First-principles data

Compound & Symmetry & System & Theory & Remark & Result & experimental value \\
\hline
Zn₆SeTe₅ & P3m1, trigonal & +2% uniaxial strain along [1-100] & vdW-DF-cx & - & orientationally averaged effective hole mass (harmonic average) 0.245 m_e; strain energy 2.074 meV per atom; uniaxial tensile stress (negative in compression) 1.165 GPa & - \\
Sb₂O₃ & Fdd2, orthorhombic & - & PBEsol+D3 & doubtful: it relaxed to a cell whose proportions differ from the given one's by over 8% & atomic volume 19.0 Å³ per atom & Sb2O3 (Fd-3m): volume = 17.34 Å³/atom (diffraction) \\
HfTaSi₂ & R-3m, rhombohedral & +2% uniaxial strain along [11-20] & PBEsol & - & a 3.664 Å; lattice constant c 17.93 Å; crystal density 9.803 g cm⁻³; average nearest-neighbor distance ⟨dNN⟩ 2.579 Å; minimum first-shell distance around Hf 2.636 Å; longest Hf bond length in the first coordination shell 2.641 Å & - \\
ordered Mg₀.₂₅Zn₀.₇₅S & I-42m, tetragonal & - & PBEsol & - & calculated minimum vertical band gap 2.331 eV & Mg0.25Zn0.75S (alloy, P63mc): band gap = 3.95 eV (film, 300 K, optical transmission) \\
TaNb₃CN₃ & Pmm2, orthorhombic & - & PBE & - & calculated bandgap 0.00 eV & - \\
Pb₃SiS₈ & R-3m, rhombohedral & - & LDA & - & atomic volume 23.2 Å³ per atom & - \\
ordered MgS₀.₅Se₀.₅ & P3m1, trigonal & - & mBJ & - & me* 0.31 m_e & - \\
ordered Hf₀.₅Ti₀.₅O₂ & P-4m2, tetragonal & - & LDA & - & calculated minimum vertical band gap 2.337 eV & - \\